DFT results

Calculations on Mn4Co8SnPb3 [Pm-3m] (+1.6% strain along [001], no Poisson relaxation) with DFT-PBEsol yield a DOS within ~0.4 eV of E_F of 0.536 states/eV per atom, a degree of spin polarisation around E_F of 29.42 %, a largest atomic spin magnetic moment of 3.330 Bohr magnetons, a strain energy of 2.397 meV/atom and a uniaxial tensile stress (negative in compression) of 3.641 GPa.
With DFT-PBEsol, we obtain for Hf2Nb3MoN6 [Amm2] a DOS within ~0.4 eV of E_F of 0.356 states/eV per atom.
With r2SCAN+rVV10, we obtain for SiSbTe3 [Cm] a DOS within ~0.4 eV of E_F of 0.399 states/eV per atom and a configurational energy relative to the ordered Cm structure containing 33% unlike pairs of -0.001 meV/atom.
With AM05, we obtain for NdRh6Ge4 [P-6m2] (under an applied pressure of 16 GPa) a DOS within ~0.4 eV of E_F of 0.373 states/eV per atom.
With DFT-HSE06, we obtain for CuS [P3m1] a DOS within ~0.4 eV of E_F of 0.645 states/eV per atom.
With DFT-PBEsol, we obtain for Ca4Au2Se [P21/m] a DOS within ~0.4 eV of E_F of 0.562 states/eV per atom.
With DFT-r2SCAN, we obtain for Mo4Au3O12 [Im-3] ((001) in-plane biaxial strain of +2%, no out-of-plane cell relaxation) a DOS within ~0.4 eV of E_F of 0.287 states/eV per atom, a strain energy of 13.90 meV/atom and a direction-averaged in-plane stress σ_ip (positive for tension) of 9.237 GPa.
With DFT-HSE06, we obtain for FePd8Cu2 [C2/m] (-1% isotropic strain within the (001) plane) a DOS within ~0.4 eV of E_F of 0.387 states/eV per atom, a degree of spin polarisation around E_F of -46.76 % and a largest atomic spin magnetic moment of 3.862 Bohr magnetons.
When unstrained KCoF3 (P4/mmm) is measured, the ordered moment is 3.33 μB (powder, for Co, neutron diffraction). With DFT-PBEsol, we obtain for KCoF3 [P4/mmm] (+1.5% strain along [001], no Poisson relaxation) a DOS within ~0.4 eV of E_F of 0.684 states/eV per atom, a largest atomic spin magnetic moment of 2.638 Bohr magnetons, a strain energy of 0.854 meV/atom and a uniaxial tensile stress (negative in compression) of 1.977 GPa.
In the lab, unstrained Co (P63/mmc) shows an ordered moment of 1.72 μB (for Co, 0 K, neutron diffraction). With DFT-HSE06, we obtain for Co [P4132] (-4.5% biaxial strain in the (110) plane, other dimensions held) a DOS within ~0.4 eV of E_F of 0.323 states/eV per atom, a degree of spin polarisation around E_F of -44.41 % and a largest atomic spin magnetic moment of 2.009 Bohr magnetons.
Calculations on Co5Pb [Cmmm] (without spin polarization) with mBEEF yield a DOS within ~0.4 eV of E_F of 1.685 states/eV per atom.
Calculations on Ni7AgIn4 [Imm2] (at 5 GPa) with DFT-r2SCAN yield a DOS within ~0.4 eV of E_F of 0.638 states/eV per atom.